Computed values

Calculations on C1 N1 V1 W1 in R-3m with DFT-PBEsol yield an elastic constant C33 of 516.6 GPa, an elastic constant C44 of 68.32 GPa, a Poisson's ratio (Hill average) of 0.351, a longitudinal speed of sound in a polycrystal of 6.318 km/s, a transverse speed of sound in a polycrystal of 3.027 km/s and an elastic Debye temperature of 478.4 K.

Calculations on Cl3 In2 Na1 in Immm with r2SCAN+rVV10 yield a hole mass (harmonic mean over directions) of 0.571 m_e.

Calculations on C1 Fe2 Si2 Y2 in C2/m (6 GPa) with PET-OMat-S (machine-learned potential) yield a volume of 14.7 Å³/atom.

Calculations on Ag1 Cd3 Nb3 Ta3 in Amm2 with DFT-r2SCAN yield a mean distance from Nb to its 8 nearest neighbours of 2.889 Å.

With PBEsol+DMFT, we obtain for Fe1 In1 Rh2 in P4/mmm a largest lasting moment of a d shell in the paramagnet of 3.007 μB and a largest instantaneous moment of a d shell of 3.132 μB.

Calculations on Cr3 Rb3 S4 Se2 in P1 with MS-B86bl (remark: doubtful: it includes the strain energy of another functional's geometry) yield an energy of formation of -0.90 eV/atom.

Calculations on Hf3S5Te in P31m with DFT-HSE06 yield a calculated smallest direct gap of 2.009 eV.

Experimentally, Ag1 Te1 Tl1 (Pnma) has a formation enthalpy of -63.59 kJ/mol (298 K, EMF). Calculations on Ag1 Te1 Tl1 in Cmcm with DFT-r2SCAN yield an energy of formation of -0.25 eV/atom.

Experimentally, ZnMoO4 (P-1) has a volume of 14.27 Å³/atom (diffraction). With DFT (LDA), we obtain for ZnMoO4 in P2/c a volume of 10.5 Å³/atom.

With DFT-PBEsol, we obtain for Ga4 Sb2 Sn1 Te1 in I-42m a calculated band gap of 0.00 eV.

Calculations on Hf2 S1 Se5 Zr1 in P3m1 (1.5 GPa) with r2SCAN+rVV10 yield a lattice constant a of 3.719 Å, a lattice constant c of 17.93 Å, a density of 6.765 g/cm³, a mean distance to the nearest neighbour of 2.638 Å, a shortest distance from Hf to its first shell of neighbours of 2.657 Å and a longest distance from Hf to its first shell of neighbours of 2.657 Å.

Calculations on MgCd3Te3S in Cm with DFT-r2SCAN yield a hole mass (harmonic mean over directions) of 0.321 m_e, a highest zone-centre vibration of the computed cell of 319.8 cm⁻¹ and an energy of mixing from MgCd3Te4 and MgCd3S4 in the I-42m structure of 18.35 meV/atom.

With DFT-r2SCAN, we obtain for F6 Fr1 Pt1 in R-3m ((0001) in-plane biaxial strain of +2%, no out-of-plane cell relaxation) a density of states within about 0.2 eV of the Fermi level of 1.742 states/eV per atom, an energy relative to the unstrained cell of 1.484 meV/atom and a mean in-plane stress, positive in tension of 0.465 GPa.

With HISS, we obtain for K1 Nb1 O3 in Amm2 (sheared by +1.12% between the [001] and [100] axes) a calculated smallest direct gap of 5.208 eV.

With GW (G0W0@r2SCAN), we obtain for Al2 In2 P1 Sb3 in P-4m2 a calculated band gap of 1.13 eV.

Calculations on Ga1 In1 Mo2 O6 in Pm with PBEsol+DMFT yield a largest lasting moment of a d shell in the paramagnet of 1.873 μB and a largest instantaneous moment of a d shell of 2.225 μB.

Calculations on O4 Pt1 Ru1 in Cmmm with DFT-HSE06 (remark: doubtful: the run may have ended in a false, metastable or unconverged electronic or spin state) yield a lowest optical phonon at the zone centre (negative if imaginary) of -1302 cm⁻¹.

With DFT-HSE06, we obtain for Ba1 Si1 Sn1 Sr1 Zn2 in P3m1 a volume of 27.9 Å³/atom.

With rVV10, we obtain for Ge2 Pt1 S3 Se3 in Cm a volume of 21.8 Å³/atom.

With DFT-PBEsol, we obtain for Cd1 Mg2 S4 Zn1 in Amm2 a hole mass (harmonic mean over directions) of 0.551 m_e, a shear modulus (Hill average) of 20.49 GPa, a Young's modulus (Hill average) of 55.39 GPa, a Poisson's ratio (Hill average) of 0.352 and a longitudinal speed of sound in a polycrystal of 5.199 km/s.

Calculations on W2NiAl3 in R-3m (on the lattice of Ta2NiAl3) with DFT-HSE06 yield a density of states within about 0.2 eV of the Fermi level of 0.306 states/eV per atom.

Calculations on Cl3 F1 Rb2 V1 in Immm (under uniaxial strain of +2.4% in the [001] direction) with PBEsol+SOC (remark: not the ground state) yield a largest spin moment on one atom of 2.619 μB and a largest orbital moment on one atom, in size of 0.050 μB.

Calculations on NaTlCu2Te2 in P-3m1 with DFT-r2SCAN yield a mean electron mass of 0.36 m_e.

With DFT-HSE06, we obtain for Ni3Ga2Zn in P-3m1 an energy of formation of -0.40 eV/atom.

With DFT-PBEsol, we obtain for Co2 Ir1 Si3 in P4/mmm a volume of 11.3 Å³/atom.

With r2SCAN+D3(BJ), we obtain for Te2 Zr1 in R-3m (-0.5% biaxial strain parallel to (0001)) a volume of 31.7 Å³/atom.

Measurements on As2Te3 (R-3m) find a highest zone-centre phonon of 198.3 cm⁻¹ (powder, 295 K, Raman scattering). With rVV10, we obtain for beta-As2Te3 in R-3m (remark: without LO-TO splitting) a top optical phonon of 183 cm-1.

Calculations on Ti2TaVC4 in R-3m with DFT-PBEsol yield an elastic constant C33 of 541.1 GPa, an elastic constant C44 of 230.5 GPa, a Poisson's ratio (Hill average) of 0.210, a longitudinal speed of sound in a polycrystal of 8.601 km/s, a transverse speed of sound in a polycrystal of 5.213 km/s and an elastic Debye temperature of 799.6 K.

Calculations on Ni1 Pt1 Si2 in Pmc21 with MACE-MPA-0 (machine-learned potential) yield a volume of 13.7 Å³/atom.

Calculations on Hg1 Mg2 S4 Zn1 in R3m with vdW-DF2 yield a hole mass (harmonic mean over directions) of 0.443 m_e.

With DFT-r2SCAN, we obtain for Ga3 In1 O8 Zn2 in R-3m a density of 6.339 g/cm³, a mean distance to the nearest neighbour of 1.999 Å, a lattice constant a of 5.946 Å, a lattice constant c of 14.96 Å and a mean distance from the Ga site to its 6 nearest neighbours of 2.005 Å.

With DFT-PBEsol, we obtain for F1 O1 Y1 in P4/nmm (remark: without LO-TO splitting) a top optical phonon of 537 cm-1.